| Crystal | Space group | Theory | Result | measured |
|---|---|---|---|---|
| Fe3NbTa2 | P4/mmm, tetragonal | DFT-HSE06 | net magnetization 0.5 μB per atom | - |
| Ba2BiTaO6 | R-3 | DD-RSH-CAM | calculated smallest direct gap 4.218 eV; median of the energy distribution of optical transitions 8.700 eV | Ba2BiTaO6 (R-3): band gap = 3.2 eV (film, 40 nm, optical absorption) |